Computed values

According to r2SCAN, Bi substituting for Cu in Ba2CuO3 (Immm) (11.1% Bi) (remark: doubtful: the cells may differ in a second way, such as a distortion that only some of them made, so their differences needn't come from the stated change) has a DOS within ~0.4 eV of EF of 0.141 states/eV per atom. According to HSE03, a sheet of HfTaSe (P4/nmm) (1 layer) has a workfunction of 4.01 eV. At the TASK level, the neutral point defect v_Ga (site 4 of 4) in Ga4Se3S (Pmn21) (32-atom supercell) (remark: doubtful: the moment doesn't fit the electron count, so bands are partly filled on this k-mesh) shows a net spin magnetic moment per cell of 0.553 Bohr magnetons and a largest local spin magnetic moment μ_spin of 0.052 Bohr magnetons. According to r²SCAN-L, the point defect Ni_Pd in yttrium palladium arsenide (Y2PdAs2) (P63mc) (site fraction 1/8) has a DOS within ~0.4 eV of EF of 0.219 states/eV per atom. At the r2SCAN level, the point defect Si_C (site 1 of 2) in niobium aluminum carbide (Nb4AlC3) (P63/mmc) (with 4.17% silicon) shows a DOS within ~0.4 eV of EF of 0.315 states/eV per atom. At the HSE06 level, the (110) facet of Ti-W-Rh compound Ti2WRh (P4/mmm) (8.7 Å thick layer) shows a DOS within ~0.2 eV of EF of 0.706 states/eV per atom. At the r2SCAN level, the (010) facet of Ca-Pt-Al compound CaPtAl (Pbcm) (11.3 Å thick layer) (remark: doubtful) shows a DOS within ~0.2 eV of EF of 0.438 states/eV per atom. At the r2SCAN level, the point defect Bi_Fe in L12 FePd3 (site fraction 1/8) shows a unit cell dimension a of 3.893 Å, a ⟨d⟩ from the doped site to its 12 NNs of 2.838 Å and a relative change in volume per atom of 2.503 %. According to r²SCAN+SOC, the In-Sn compound In5Sn3 (P4/mmm) has a DOS within ~0.4 eV of EF of 0.446 states/eV per atom. According to HSE06, the (100) surface of Ta2RuSi2 (C2/m) (8.6 Å film) (remark: doubtful: it includes the strain energy of another functional's geometry) has a γ_surf of 2.58 J/m^2. At the HSE06 level, the point defect Mg_Se (site 2 of 2) in gallium selenide (GaSe) (P-6m2) (site fraction 1/16) shows a calculated largest spacing between adjacent energy levels near the Fermi level of 0.350 eV and a calculated occupied-unoccupied gap of 0.000 eV. When undoped GaSe (layered bulk, P-6m2) is measured, the band gap is 2.1 eV (photoluminescence). At the HISS level, the (010) facet of Ba-Rh-Au compound Ba5RhAu2 (Pbam) (13.4 Å thick layer) shows a DOS within ~0.2 eV of EF of 0.711 states/eV per atom.